First-principles data

Formula  Symmetry  experimental value  Theory  Bulk modulus B [GPa]
ScSi3  #221  -  GGA-PBE  94
t-ZrO2  -  ZrO2 (P21/c): bulk modulus = 159 GPa (powder, 298 K, synchrotron X-ray diffraction under hydrostatic pressure)  r²SCAN  194
In2AsSb  #115  -  DFT-LDA  52
Mo3Si5C8  #156  -  PET-MAD-S 1.6 (machine-learned potential)  211